Computed values

Within LDA, Ti₃Pt₂CuAl₆ (Imm2) (ε_biax = +2% in the (010) plane) is found to have an atomic volume of 15 Å^3/atom.
Within PBE, MgYLuO₄ (I4mm) is found to have a formation energy of -3.0 eV per atom.
Within PBE, NaAuSe (Cmme) is found to have a theoretical energy gap of 1.8 eV.
lanthanum orthochromite (Pnma) (at the lattice parameters of YCrO₃) was studied in PBE, where its mean NN distance equals 2.025 Å and its average of the 8 shortest interatomic distances from the La site equals 2.519 Å.
rock-salt sodium bromide (Fm3̄m) (at a pressure of 6 GPa) was studied in PET-OMAD-S+D3(BJ) (machine-learned potential), where its atomic volume equals 21 Å^3/atom. In experiments on NaBr (Fm-3m) at ambient pressure, the volume is 26.64 Å³/atom (diffraction).
Ag₃Cd (P6₃/mmc) (+2% uniaxial strain parallel to [112̄0]) was studied in PBEsol, where its electronic density of states near the Fermi level (within about 0.2 eV) equals 0.233 states/eV per atom, its energy difference ΔE with respect to the unstrained lattice equals 1.833 meV/atom and its uniaxial tensile stress (negative in compression) equals 1.594 GPa.
AlB₃N₄ (C2/m) (ε_biax = -0.5% in the (001) plane) was studied in rVV10, where its mean in-plane stress σ∥ (positive = tensile) equals -2.837 GPa.
Within WC, a two-dimensional crystal of Sb₂SeTe₂ (uniaxial Δa/a0 = -0.75%, with a the shortest lattice vector) is found to have a theoretical energy gap of 0.8 eV.